Computed values

Crystal, Space group, System, expt., Theory, Remark, Result
LaYAl2O6, "P4/mmm, tetragonal", -, -, BLYP, -, electron effective mass m* 0.55 m_0
Ga6AlN7, "C2/m, monoclinic", +1% (100) biaxial strain, -, PBE, doubtful, orientationally averaged effective hole mass (harmonic average) 0.791 m_0
InBi2FeO6, "R3, rhombohedral", -, -, PBEsol, doubtful, orientationally averaged effective hole mass (harmonic average) 1.819 m_0
Ta8CN7, "Pm, monoclinic", -, -, PET-MAD-S 1.6 (machine-learned potential), -, bulk modulus B0 229 GPa
ordered PbS0.25Se0.25Te0.5, "C2/m, monoclinic", -1.5% strain applied along the [100] axis, -, GFN1-xTB (tight binding), -, volume 27.0 A^3/atom
ordered AuIn0.5Ga0.5O2, "C2/m, monoclinic", -1% strain applied along the [001] axis, -, r2SCAN, -, energy difference ΔE with respect to the unstrained lattice 0.718 meV atom⁻¹; uniaxial stress σ (positive in tension) -1.726 GPa
Y2ZrO5, "Pnma, orthorhombic", -, -, PBEsol, -, calculated Eg^dir 3.922 eV
SrCeO3 (strontium cerium oxide), "P3m1, trigonal", "+2.4% (0001) biaxial strain, out-of-plane dimension fixed", -, r2SCAN, -, energy difference ΔE with respect to the unstrained lattice 15.43 meV atom⁻¹; average of the two in-plane principal stresses (tension taken as positive) 6.801 GPa
TiTa2NbC4, "Cmmm, orthorhombic", -, -, MACE-MPA-0 (machine-learned potential), -, volume 11.0 A^3/atom
thiospinel zinc thiochromite, -, -0.5% strain applied along the [001] axis, "unstrained ZnCr2S4 (Fd-3m): saturation moment per atom 0.8571 μB (single crystal, in a saturating field, 1.5 K, pulsed-field magnetisation)", PBE, -, magnetization M 0.86 μ_B/atom
Ge2CO6, "C2, monoclinic", -, -, PBEsol, -, calculated Eg^dir 3.782 eV
ordered InSbS1.5Te1.5, "Cm, monoclinic", at the lattice parameters of Bi2Sb2S3Te3, -, PBE+D3(BJ), -, average nearest-neighbor distance 2.729 Å; In-site bond length averaged over the 6 nearest neighbours 2.859 Å
ordered SnSSe0.5Te0.5, "P3m1, trigonal", -, -, PBE+D3, without LO-TO splitting, highest phonon wavenumber at q = 0 (without LO–TO splitting) 298 1/cm
ordered Sc0.5In0.5N, "C2/m, monoclinic", -, -, r2SCAN, doubtful: it includes the strain energy of another functional's geometry, E_f -1.02 eV/atom
CoNiSi4, "C2/m, monoclinic", +2% (001) biaxial strain, -, LDA, -, energy difference ΔE with respect to the unstrained lattice 8.311 meV atom⁻¹; average of the two in-plane principal stresses (tension taken as positive) 5.447 GPa
MoS2 (molybdenum(IV) sulfide), -, ultrathin sheet, -, PBE, -, WF 5.09 eV